Computed values

According to MACE-MPA-0 (machine-learned potential), alpha-divanadium pentoxide [Pmmn, #59] ([010] axis strained uniaxially by +1.5%) (remark: doubtful: it relaxed to a cell whose proportions differ from the given one's by over 8%) has a lowest optical phonon at the zone centre (negative if imaginary) of 61.27 cm⁻¹. At the hybrid DFT (HSE06) level, AlCuPt2 [I4/mmm, #139] shows a volume of 13.8 Å³/atom. According to PET-MAD-S 1.6 (machine-learned potential), CrTi2 [Cmcm, #63] has a volume of 15.1 Å³/atom. At the MS-PBEl level, RePtTi2 [P4/mmm, #123] shows a formation energy of -0.76 eV/atom. At the hybrid DFT (HSE06) level, YTi2S [R3m, #160] shows a volume of 20.2 Å³/atom. According to vdW-DF3-opt1, gallium orthovanadate (GaVO4) [Cmcm, #63] has an electron effective mass of 2.61 m_e. At the optPBE-vdW level, BiTeF [P63mc] shows a formation energy of -1.20 eV/atom. According to DFT-PBEsol, Hf2CN4 [P-3m1, #164] has an electron effective mass of 1.06 m_e. At the DFT-PBEsol level, Rh3IrMn2Ta2 [Fmmm, #69] shows a volume of 14.0 Å³/atom. According to DFT-PBEsol, platinum(IV) fluoride (PtF4) [Fdd2, #43] has a volume of 13.0 Å³/atom. Experimentally, it has a volume of 12.71 Å³/atom (293 K, diffraction). At the PBEsol+D3(BJ) level, antimony sulphoiodide (SbSI) [P3m1, #156] shows a volume of 28.0 Å³/atom. In experiments on SbSI (Pnma), the volume is 29.49 Å³/atom (diffraction). According to PBEsol+DMFT, ScRhAgAu [Pmmm] has a largest lasting moment of a d shell in the paramagnet of 0.000 μB, a largest instantaneous moment of a d shell of 1.139 μB and a mass enhancement of the quasiparticles of 1.014.